{"compound": "Sr2ScTaO6", "space_group": "C2/m", "method": "r²SCAN", "volume [A^3/atom]": 13.1}
{"compound": "Ba2CaCo2O6", "space_group": "R-3m", "method": "r2SCAN+U", "volume [A^3/atom]": 16.7}
{"compound": "cubic Ga2V3C", "space_group": "No. 213", "method": "r²SCAN", "volume [A^3/atom]": 12.0}
{"compound": "Sn3Se4", "space_group": "C2/m", "method": "r2SCAN+rVV10", "volume [A^3/atom]": 27.5}
{"compound": "monoclinic PdPrKO3", "space_group": "No. 12", "method": "r²SCAN", "volume [A^3/atom]": 15.8, "observed": "volume = 15.59 Å³/atom (294 K, diffraction)"}
{"compound": "spinel Cr2CdSe4", "method": "r²SCAN", "volume [A^3/atom]": 22.6, "observed": "volume = 22.07 Å³/atom (diffraction)"}
{"compound": "trigonal Al2SrGe2O8", "space_group": "No. 147", "method": "r²SCAN", "volume [A^3/atom]": 14.6}
{"compound": "rhombohedral Re2NiSr4O12", "space_group": "No. 166", "method": "r2SCAN+U", "volume [A^3/atom]": 12.4, "observed": "volume = 12.41 Å³/atom (diffraction)"}
{"compound": "tetragonal MgLa2O4", "space_group": "No. 139", "method": "r²SCAN", "volume [A^3/atom]": 13.6}
{"compound": "rhombohedral AlAg6F12", "space_group": "No. 148", "method": "r²SCAN", "volume [A^3/atom]": 13.9}
{"compound": "MoN", "space_group": "Pnma", "method": "r²SCAN", "volume [A^3/atom]": 10.1, "observed": "MoN (P63mc): volume = 10.01 Å³/atom (diffraction)"}
{"compound": "orthorhombic LiAsF6·H2O", "space_group": "No. 74", "method": "r²SCAN", "volume [A^3/atom]": 10.8}
{"compound": "cubic Li4BH10N3", "space_group": "No. 199", "method": "r²SCAN", "volume [A^3/atom]": 8.0, "observed": "volume = 8.46 Å³/atom (293 K, diffraction)"}
{"compound": "tetragonal ZnCe2BaS5", "space_group": "No. 140", "method": "r²SCAN", "volume [A^3/atom]": 23.8, "observed": "volume = 23.74 Å³/atom (diffraction)"}
{"compound": "orthorhombic SnCu2O3", "space_group": "No. 44", "method": "r²SCAN", "volume [A^3/atom]": 13.0}
{"compound": "monoclinic MgNaBO3", "space_group": "No. 15", "method": "r²SCAN", "volume [A^3/atom]": 9.9, "observed": "volume = 10.02 Å³/atom (295 K, diffraction)"}
{"compound": "monoclinic MoCu3La4O12", "space_group": "No. 11", "method": "r²SCAN", "volume [A^3/atom]": 14.9, "observed": "MoCu3La4O12 (Pm): volume = 14.90 Å³/atom (153 K, diffraction)"}
{"compound": "tetragonal HgMgS2", "space_group": "No. 115", "method": "r²SCAN", "volume [A^3/atom]": 24.2}
{"compound": "MgSiO3 post-perovskite", "space_group": "No. 63", "method": "r²SCAN", "volume [A^3/atom]": 8.1, "observed": "MgSiO3 (Pbca): volume = 10.43 Å³/atom (diffraction)"}
{"compound": "tetragonal Au2SrSe2", "space_group": "No. 141", "method": "r2SCAN+rVV10", "volume [A^3/atom]": 26.1}
{"compound": "Ba2MnS3", "space_group": "Pnma", "method": "r2SCAN+rVV10", "volume [A^3/atom]": 26.9, "observed": "volume = 27.66 Å³/atom (293 K, diffraction)"}
{"compound": "monoclinic Ta2MnMg2O8", "space_group": "No. 15", "method": "r2SCAN+U", "volume [A^3/atom]": 11.4}
{"compound": "orthorhombic ScSbTe3", "space_group": "No. 62", "method": "r2SCAN+rVV10", "volume [A^3/atom]": 32.5}
{"compound": "cubic Ag7Pt", "space_group": "No. 225", "method": "r²SCAN", "volume [A^3/atom]": 16.9}